LiCaB9 (space group C2/m) was studied in HSE06, where its calculated direct band gap equals 0.53 eV.
RuMg2Cl6 (space group C2/m, No. 12) was studied in HSE06, where its calculated direct band gap equals 3.64 eV.
TiMgTeO6 (space group P42nm, No. 102) was studied in HSE06, where its calculated direct band gap equals 3.62 eV and its calculated band gap with SOC equals 3.62 eV.
When TiO2 (anatase, I41/amd) is measured, the smallest direct gap is 3.5 eV. titanium dioxide (space group Cmce, No. 64) was studied in HSE06, where its calculated direct band gap equals 3.93 eV.
Within HSE06, Al2Zn3GeSe8 (space group P-4, No. 81) is found to have a calculated direct band gap of 2.19 eV and a calculated band gap with SOC of 2.01 eV.
AlCdMgSi2N5 (space group P1, No. 1) was studied in HSE06, where its calculated direct band gap equals 4.33 eV, its calculated band gap with SOC equals 3.90 eV, its mass per unit volume equals 4.36 g/cm^3 and its decomposition energy (negative if stable) equals 54 meV/atom.
half-Heusler SnPdHf (space group F-43m, No. 216) was studied in HSE06, where its calculated direct band gap equals 1.76 eV and its calculated band gap with SOC equals 0.58 eV.
Within HSE06, CaRa2H2O2 (space group I4/mmm, No. 139) is found to have a calculated direct band gap of 4.63 eV, a calculated band gap with SOC of 4.07 eV, a mass per unit volume of 6.06 g/cm^3 and a decomposition energy (negative if stable) of 24 meV/atom.
In3Se3S (space group P-3m1, No. 164) was studied in HSE06, where its calculated direct band gap equals 0.78 eV and its calculated band gap with SOC equals 0.61 eV.
In the lab, Sc2O3 (Ia-3) shows an optical gap of 5.65 eV (polycrystal, Tauc analysis of the UV absorption edge) and a density of 3.864 g/cm³ (body-centred cubic). Within HSE06, C-type scandia is found to have a calculated direct band gap of 5.72 eV, a mass per unit volume of 3.86 g/cm^3 and a decomposition energy (negative if stable) of -975 meV/atom.
Within HSE06, MgGa2SnAs4 (space group I-42m) is found to have a calculated direct band gap of 1.17 eV and a calculated band gap with SOC of 1.05 eV.
Within HSE06, Ga9Na7S16 (space group P1, No. 1) is found to have a calculated direct band gap of 3.63 eV and a calculated band gap with SOC of 3.02 eV.
Within HSE06, NbCrCoNiO6 (space group R-3, No. 148) is found to have a calculated direct band gap of 3.51 eV and a calculated band gap with SOC of 3.50 eV.
PtNiO3 (space group P21/c, No. 14) was studied in r2SCAN+U, where its calculated direct band gap equals 2.04 eV.
In the lab, Mg0.25Zn0.75O (alloy, P63mc) shows a band gap of 3.83 eV (film, optical absorption). Within HSE06, ordered Mg0.25Zn0.75O (space group Pm-3m, No. 221) is found to have a calculated direct band gap of 4.26 eV, a mass per unit volume of 6.12 g/cm^3 and a decomposition energy (negative if stable) of 96 meV/atom.
Within HSE06, Ga2Ge2AsTe (space group R3m, No. 160) is found to have a calculated direct band gap of 1.02 eV.
Measurements on Al2Fe3Si3O12 (Ia-3d) find a density of 4.318 g/cm³ (garnet, 298 K). Within HSE06, Al2Fe3Si3O12 (space group Ia-3d, No. 230) is found to have a calculated direct band gap of 3.89 eV, a mass per unit volume of 4.32 g/cm^3 and a decomposition energy (negative if stable) of 22 meV/atom.
Within r2SCAN+U, Sr3Fe2O6 (space group R-3c) is found to have a calculated direct band gap of 1.64 eV.
In the lab, Ba3GeO (Pnma) shows an optical gap of 0.58 eV (at an unstated temperature, by diffuse reflectance, on a polycrystal) and a band gap of 0.58 eV (orthorhombic inverse perovskite, ceramic, 300 K, diffuse reflectance). inverse perovskite Ba3GeO (space group Pnma, No. 62) was studied in HSE06, where its calculated direct band gap equals 0.58 eV and its calculated band gap with SOC equals 0.57 eV.
Within HSE06, TiTl4S4 (space group P21/c, No. 14) is found to have a calculated direct band gap of 2.97 eV.
Within r2SCAN+rVV10, AcPb2Br2F5 (space group C2/m, No. 12) is found to have a calculated direct band gap of 3.75 eV.
Within PBEsol, Cs2RbCuWTeS4 (space group P21/m) is found to have a calculated direct band gap of 0.89 eV.
Within r2SCANh, magnesium metavanadate (space group P-3, No. 147) is found to have a calculated direct band gap of 3.88 eV, a mass per unit volume of 4.00 g/cm^3 and a decomposition energy (negative if stable) of 37 meV/atom.
ScCu2YTe4 (space group P2/m, No. 10) was studied in HSEsol, where its calculated direct band gap equals 1.17 eV, its mass per unit volume equals 6.03 g/cm^3 and its decomposition energy (negative if stable) equals 21 meV/atom.